DFT results

PdPtTe4 (space group P21/c, No. 14) (+2.4% uniaxial strain parallel to [001]) was studied in r²SCAN, where its lattice constant a equals 6.612 Å, its lattice constant b equals 6.611 Å, its lattice constant c equals 6.802 Å, its density equals 9.069 g/cm³, its mean distance to the nearest neighbour equals 2.728 Å and its shortest distance from Te to its first shell of neighbours equals 2.722 Å.
Within PET-MAD-S 1.6 (machine-learned potential), CdMgPbS5Sn2 (space group Fmm2, No. 42) (I4mm-type order, 0% pairs of dissimilar atoms) is found to have an energy relative to the I4mm order with 40% unlike pairs of 6.027 meV/atom.
Within PBEsol, β-N4Si3 (space group P63/m, No. 176) (5 GPa) is found to have a lowest optical phonon at the zone centre (negative if imaginary) of 169.8 cm⁻¹ and a mean electronic relative permittivity of 4.280. Measurements on N4Si3 (P63/m) at ambient pressure find an electronic permittivity of 4.
HfSi2Ti (space group Pmmm, No. 47) was studied in PET-MAD-S 1.6 (machine-learned potential), where its lowest optical phonon at the zone centre (negative if imaginary) equals -79.06 cm⁻¹.
Within PBE+SOC, anduoite (As2Ru) is found to have a mean electron mass of 0.82 m_e.
Mo3S8Ta (space group P-6m2, No. 187) (+4.5% [0001] uniaxial strain, lateral dimensions fixed) was studied in r2SCAN+D3(BJ), where its density of states within about 0.4 eV of the Fermi level equals 0.165 states/eV per atom, its energy relative to the unstrained cell equals 4.819 meV/atom and its uniaxial stress, positive in tension equals 1.612 GPa.
AuInSSe (space group P3m1, No. 156) was studied in PBE+D3(BJ), where its density of states within about 0.2 eV of the Fermi level equals 0.159 states/eV per atom and its mean Fermi velocity equals 3.028 10⁵ m/s.
Within PBE, Al2Ga2LuO12Sc3 (space group R3, No. 146) (+1.2% uniaxial strain parallel to [0001]) is found to have a lowest optical phonon at the zone centre (negative if imaginary) of 113.9 cm⁻¹.
GaN2Y (space group P-4m2, No. 115) (-0.75% uniaxial strain parallel to [001]) was studied in PBE, where its theoretical smallest direct gap equals 1.663 eV.
Within r²SCAN, KNbO3 (space group Amm2, No. 38) (initial space group Amm2) (remark: doubtful: it includes the strain energy of another functional's geometry) is found to have an energy relative to the R3m structure of 0.45 meV/atom.
Co3Pt2Ni3 (space group Pm) was studied in EAM (force field), where its bulk modulus equals 181 GPa.
Within revPBE, As2EuKPt2 (space group P-3m1, No. 164) (remark: doubtful) is found to have a density of states within about 0.2 eV of the Fermi level of 1.100 states/eV per atom and a spin polarisation near the Fermi level of 24.18 %.
Within PBE, B1 AlN (-2% (001) biaxial strain) is found to have a lowest optical phonon at the zone centre (negative if imaginary) of 356.9 cm⁻¹.
CdHgSSe (space group Pmm2, No. 25) (+2.4% (001) biaxial strain) was studied in HSE06, where its theoretical smallest direct gap equals 0.792 eV.
Within PBEsol, MnNbSi (space group P-62m, No. 189) (-3% (0001) biaxial strain) is found to have a density of states within about 0.2 eV of the Fermi level of 0.840 states/eV per atom, a spin polarisation near the Fermi level of -9.48 %, a largest spin moment on one atom of 0.950 μB, an energy relative to the unstrained cell of 19.11 meV/atom and a mean in-plane stress, positive in tension of -6.662 GPa.
Within r²SCAN, Co2MgO10Zn7 (space group P3m1, No. 156) is found to have a largest spin moment on one atom of 2.640 μB.
Within LDA, GaInN2 (space group P-4m2, No. 115) is found to have a volume of 13.1 Å³/atom.
Within r²SCAN, Ga2AlSb3 (space group Cm) (Cm order) is found to have a density of 5.060 g/cm³, a mean distance to the nearest neighbour of 2.659 Å, a lattice constant a of 7.533 Å, a lattice constant b of 13.05 Å, a lattice constant c of 7.534 Å and a β of the conventional cell of 109.5 °.
GeHfN2 (space group R-3m) was studied in PBE, where its volume equals 13.0 Å³/atom.
Within PBEsol, SiPb (space group P63mc) is found to have a volume of 30.9 Å³/atom.
A 2D sheet of MoS3SeW was studied in HSE03 (remark: doubtful), where its ionization energy equals 6.17 eV.
BaSnO2 (space group P4mm) was studied in rVV10, where its lowest optical phonon at the zone centre (negative if imaginary) equals 125.8 cm⁻¹.
Within PET-OMAD-S (machine-learned potential), WS3 (space group P4/nmm) is found to have a volume of 28.4 Å³/atom.
Li6Hf2O7 (space group C2/c) (+3% biaxial strain in the (001) plane) was studied in PBE, where its longest distance from Li to its first shell of neighbours equals 2.321 Å and its strain normal to the (001) plane equals -1.506 %.